## tetragonal YVO₄ [I4₁/amd]
vdW-DF-cx results
cell volume per atom: 13.2 Å3/atom
experiment: volume 13.28 Å³/atom (diffraction)

## orthorhombic MoBr₃ [Pmmn]
LDA results
cell volume per atom: 25.7 Å3/atom
experiment: volume 28.70 Å³/atom (298 K, diffraction)

## rock-salt VO [Fm-3m]
revPBE+D3 results
cell volume per atom: 9.1 Å3/atom
experiment: volume 8.57 Å³/atom (diffraction)

## monoclinic Cu₆Sn₅ [C2/c]
AM05 results
cell volume per atom: 17.4 Å3/atom
experiment: volume 17.78 Å³/atom (diffraction)

## quartz-type GeO₂
HSE results
cell volume per atom: 14.1 Å3/atom
experiment: volume 13.53 Å³/atom (diffraction)

## NASICON-type RbTi₂(PO₄)₃
revPBE+D3 results
cell volume per atom: 13.3 Å3/atom
experiment: volume 12.97 Å³/atom (295 K, diffraction)

## hexagonal EuAuSb [P6₃/mmc]
HSEsol results
cell volume per atom: 26.4 Å3/atom
experiment: volume 26.70 Å³/atom (diffraction)

## monoclinic Ag₂MoI₄O₁₄ [C2/c]
r2SCAN+rVV10 results
cell volume per atom: 14.2 Å3/atom
experiment: volume 14.80 Å³/atom (293 K, diffraction)

## cubic ScF₃ [Pm3̄m]
PBE0 results
cell volume per atom: 16.4 Å3/atom
experiment: volume 16.15 Å³/atom (300 K, diffraction)

## PrPt2 [Fd-3m]
rVV10 results
cell volume per atom: 20.7 Å3/atom
experiment: volume 19.09 Å³/atom (diffraction)

## triclinic Tl₄Nb₂S₁₁ [P1̄]
r2SCAN+D3 results
cell volume per atom: 25.5 Å3/atom
experiment: volume 25.44 Å³/atom (diffraction)

## NaBa4Sb3O12 [Im-3m]
PBE0 results
cell volume per atom: 14.2 Å3/atom
experiment: volume 14.18 Å³/atom (298 K, diffraction)